First-principles data

compound & space group & case & functional & volume [Å³ per atom] & measured \\
\hline
TaNbV$_{2}$O$_{10}$ & Pm & - & PET-OMat-S+D3(BJ) (machine-learned potential) & 12.6 & - \\
YAl$_{2}$N$_{3}$ & Immm & - & PBE & 10.8 & - \\
TiMoSeS & P3m1 & -1.5% uniaxial strain along [11-20] & LDA & 14.8 & - \\
TiSi$_{2}$O$_{6}$ & C222 & ordering with C222 symmetry, 67% of pairs unlike & rigid-ion Morse (force field) & 15.5 & - \\
TaRuIrCo & Pmmm & -1.6% uniaxial strain along [100] & LDA & 13.3 & - \\
Co6TiSiGe5 & P6mm & at 10 GPa & PBEsol & 11.8 & - \\
TaTiSi & F-43m & - & MACE-MPA-0 (machine-learned potential) & 18.3 & - \\
Cd$_{5}$HgTe$_{6}$ & C2/m & P = 2 GPa & PBE & 28.3 & - \\
MoAg & Cmmm & uniaxial [100] strain of -2.4% & PBEsol & 15.8 & - \\
ZrPt$_{2}$Se$_{6}$ & P-3m1 & +2.4% isotropic strain within the (0001) plane & rev-vdW-DF2 & 22.8 & - \\
WMoO$_{6}$ & P4/mmm & P = 6 GPa & PET-OMat-S (machine-learned potential) & 13.7 & - \\
Al$_{4}$TeSe$_{2}$S & P3m1 & - & SevenNet-l3i5+D3(BJ) (machine-learned potential) & 26.2 & - \\
cubic PZO & Pm-3m & Pmmm initial structure & r2SCAN & 14.3 & PbZrO3 (Pbam): volume = 14.27 Å³/atom (100 K, diffraction) \\
Mg3CdGe2Si2N8 & P1 & - & PET-OMat-S (machine-learned potential) & 11.8 & - \\
TiNbSi$_{2}$ & Immm & +0.5% isotropic strain within the (001) plane & PET-MAD-S 1.6 (machine-learned potential) & 15.2 & - \\
Cs3LuH3Br3 & R3m & at 1 GPa & PBE & 31.2 & - \\
alpha-nickel(II) sulfide & P6$_{3}$/mmc & - & AM05 & 12.7 & volume = 13.71 Å³/atom (300 K, diffraction) \\
bismuthinite (bismuth(III) sulfide) & - & - & PET-OMAD-S+D3(BJ) (machine-learned potential) & 22.9 & volume = 25.36 Å³/atom (diffraction) \\
MgPbZnS$_{3}$ & Imm2 & - & PBE & 20.8 & - \\
Ga$_{4}$Al$_{2}$N$_{3}$P$_{3}$ & Cm & -4.5% isotropic strain within the (100) plane & PBEsol & 14.4 & - \\
NaHZnSiO4 & P212121 & +2.25% biaxial strain in the (100) plane & PET-OMAD-S (machine-learned potential) & 11.9 & - \\
WMoCo$_{6}$ & P-6m2 & uniaxial [0001] strain of -1% & PET-OMat-S (machine-learned potential) & 11.4 & - \\
CuPt-ordered GaAlAs$_{2}$ & R3m & uniaxial [1-100] strain of +3% & SCAN & 23.1 & - \\
TaWC$_{2}$ & P4/mmm & - & PET-OMat-S (machine-learned potential) & 10.9 & - \\
SnHgSeTe & Pmm2 & +4.5% uniaxial strain along [010] & PBE+D3(BJ) & 28.0 & - \\
vulcanite copper monotelluride & - & - & PBE+D3(BJ) & 21.3 & volume = 21.37 Å³/atom (diffraction) \\
cubic perovskite LAO & - & +1.5% isotropic strain within the (110) plane & PBEsol & 11.0 & unstrained LaAlO3 (Pm-3m): volume = 11.11 Å³/atom (diffraction) \\
MgZn$_{3}$O$_{4}$ & Pm & - & MACE-MPA-0 (machine-learned potential) & 12.3 & - \\
zinc oxide & P4$_{2}$/mnm & - & r2SCAN & 12.4 & ZnO (P63mc): volume = 11.90 Å³/atom (293 K, diffraction) \\
demicheleite-(Br) (bismuth sulfobromide) & Pnma & -3% isotropic strain within the (100) plane & PBE+D3(BJ) & 25.9 & unstrained BiSBr (Pnma): volume = 26.00 Å³/atom (diffraction) \\
Hf2ZrSiO8 & Pmm2 & - & PBEsol & 10.5 & - \\
In$_{2}$PSb & P3m1 & ordering with P3m1 symmetry, 12% of pairs unlike & PBE & 31.3 & - \\